First-principles data

With HSE06, we obtain for AgInGa4S4Se4 (P-42m) (+2.25% shear strain between [110] and [001]) a lowest optical-branch frequency at the BZ center (negative for an imaginary mode) of 41.02 1/cm.
With PBEsol, we obtain for scheelite strontium tungsten oxide (I41/a) (uniaxial strain ∥ [110]: -1.6%) an E_strain of 1.182 meV atom⁻¹ and a uniaxial stress (tension positive) of -1.627 GPa.
With MACE-MPA-0 (machine-learned potential), we obtain for P3SSc4 (Cmmm) an atomic volume of 18 A^3/atom.
Calculations on AsAu2Ba2Sn (P-6m2) with AM05 yield an average DOS within approximately ±0.2 eV of the Fermi level of 0.547 states/eV per atom.
With PBEsol, we obtain for Cu3Ir2Pt (P-6m2) (ε_biax = +0.75% in the (0001) plane) a lowest optical-branch frequency at the BZ center (negative for an imaginary mode) of 43.05 1/cm.
With r2SCAN, we obtain for B2 NiAl (Pm-3m) an atomic volume of 12 A^3/atom. When it is measured, the volume is 11.96 Å³/atom (diffraction).
Calculations on zincblende magnesium telluride with PBEsol yield an atomic volume of 33 A^3/atom. In the lab, MgTe (P63mc) shows a volume of 32.42 Å³/atom (diffraction).
With PBEsol, we obtain for trichromium silicide (Pm-3n) (ε_biax = -2% in the (111) plane) a lowest optical-branch frequency at the BZ center (negative for an imaginary mode) of 221.2 1/cm.